Computed values

rocksalt lanthanum arsenide by DFT (PBEsol) -> volume 28.5 Å³/atom; vs experiment: volume = 28.72 Å³/atom (diffraction)
TiSnSe4 [P-3m1] by rev-vdW-DF2 -> volume 24.6 Å³/atom
V2IrC [R3m] by r2SCAN meta-GGA -> volume 11.4 Å³/atom
Hf10PbSi [C2/m], on the lattice of Ti10PbSi by DFT (PBEsol) (remark: doubtful: it relaxed to a cell whose proportions differ from the given one's by over 8%; without LO-TO splitting) -> top optical phonon 346 cm-1
Al2InP3 [P6_322], -2.4% equibiaxial strain in (10-10) by r2SCAN meta-GGA -> lowest optical phonon at the zone centre (negative if imaginary) -46.71 cm⁻¹
Ca2Y2AgAuSe2Te4 [Amm2] by r2SCAN meta-GGA (remark: doubtful) -> mean electronic relative permittivity 8.798, long-wavelength refractive index (mean over directions) 2.966
Li5Cu [P4/mmm], with the lattice vectors of Ag5Cu by PET-OMAD-S (machine-learned potential) -> lowest optical phonon at the zone centre (negative if imaginary) 91.88 cm⁻¹
ScCd2BiO6 [R3], with the lattice vectors of ScZn2BiO6 by r²SCAN+D3(BJ)-ATM -> static permittivity 14.6
titanium trisulfide [P2_1/m] by r²SCAN+D3(BJ) -> highest zone-centre vibration of the computed cell 572.0 cm⁻¹
KSrRhH6 [F-43m], +3% biaxial (110) strain at constant perpendicular cell length by r²SCAN+D3(BJ)-ATM -> lowest optical phonon at the zone centre (negative if imaginary) 107.1 cm⁻¹, mean electronic relative permittivity 3.329, long-wavelength refractive index (mean over directions) 1.825
Pt2S3Te [P3m1] by BEEF-vdW (remark: doubtful: it relaxed to a cell whose proportions differ from the given one's by over 8%) -> bulk modulus 21 GPa
EuZn3In [I4mm] by DFT (PBEsol) -> density 7.543 g/cm³, mean distance to the nearest neighbour 2.682 Å, lattice constant a 4.307 Å, lattice constant c 10.99 Å, mean distance from the Eu site to its 18 nearest neighbours 3.491 Å
beta-Ga2Se3 [Cc], +4.5% biaxial strain in the (010) plane, other dimensions held by DFT (PBEsol) -> lowest optical phonon at the zone centre (negative if imaginary) 48.17 cm⁻¹
SrMgLa2 [Pmm2] by PET-OMat-S (machine-learned potential) -> lowest optical phonon at the zone centre (negative if imaginary) 37.67 cm⁻¹
Cd4Hg2Se4TeS [Cm] by r²SCANh+SOC -> energy of mixing from Cd2HgSe2Te and Cd2HgSe2S in the Cm structure 3.350 meV/atom
Zr2Co2Ag [Immm], -1.5% equibiaxial strain in (001) by PET-OMat-S (machine-learned potential) -> energy relative to the unstrained cell 4.668 meV/atom, mean in-plane stress, positive in tension -3.053 GPa
Mo2SiGe3 [C2] by SCAN (remark: doubtful: it includes the strain energy of another functional's geometry) -> energy of formation -0.11 eV/atom
MoAlSb [I4mm] by PBEsol+DMFT -> largest lasting moment of a d shell in the paramagnet 0.093 μB, largest instantaneous moment of a d shell 1.712 μB, mass enhancement of the quasiparticles 1.083
BaMgPtGe2 [I-4m2] by PET-OMat-S (machine-learned potential) -> elastic constant C44 44.58 GPa, Poisson's ratio (Hill average) 0.268, longitudinal speed of sound in a polycrystal 3.801 km/s, transverse speed of sound in a polycrystal 2.139 km/s, elastic Debye temperature 250.4 K
Cd3ZnS3Te [Pm] by DFT-LDA -> mean electron mass 0.10 m_e
InAlN2 [R3m], -1.6% biaxial strain in the (10-10) plane by DFT (PBEsol) -> volume 12.6 Å³/atom
Ba2NaO3 [Immm] by r2SCAN meta-GGA (remark: without LO-TO splitting) -> top optical phonon 497 cm-1
MoRu3Al2 [P4/mmm] by DFT-LDA -> density of states within about 0.4 eV of the Fermi level 0.638 states/eV per atom
PtGe2 [Fm-3m] by DFT (PBEsol) -> volume 18.0 Å³/atom; vs experiment: PtGe2 (Pnnm): volume = 17.39 Å³/atom (diffraction)
Ga4AsPSb2 [I-4] by r2SCAN meta-GGA -> hole mass (harmonic mean over directions) 0.131 m_e, highest zone-centre vibration of the computed cell 341.3 cm⁻¹, energy of mixing from Ga2AsSb and Ga2PSb in the I-42d structure 1.085 meV/atom
ZrPdTe4 [P-3m1] by DFT (PBEsol) -> density of states within about 0.2 eV of the Fermi level 0.330 states/eV per atom, shear modulus (Hill average) 25.50 GPa, Young's modulus (Hill average) 63.87 GPa, elastic constant C11 96.14 GPa, elastic constant C12 31.42 GPa, elastic constant C13 22.69 GPa
Ga2BAs3 [P3m1] by DFT-LDA -> computed smallest direct gap 0.174 eV
Cu3AgGe2S4Te2 [P1] by DFT-LDA (remark: doubtful: it includes the strain energy of another functional's geometry) -> energy of mixing from Ag2GeS2Te and Cu2GeS2Te in the Imm2 structure 2.677 meV/atom
RbFe2As2 [I4/mmm] by HSE06 hybrid DFT -> computed band gap 0.00 eV; vs experiment: band gap = 0 eV (a metal, no gap)
MgAg2GeTe4 [I-42m] by GW (G0W0 from r²SCAN) -> computed band gap 0.90 eV
GaAl4As5 [I-4m2] by DFT (PBEsol) -> hole mass (harmonic mean over directions) 0.203 m_e, shear modulus (Hill average) 40.14 GPa, Young's modulus (Hill average) 101.5 GPa, Poisson's ratio (Hill average) 0.264, Vickers hardness (empirical estimate) 6.061 GPa
Mg3Hf2TiIr3Ga3 [Imm2] by DFT (PBEsol) (remark: doubtful) -> mean electronic relative permittivity 19.95, long-wavelength refractive index (mean over directions) 4.466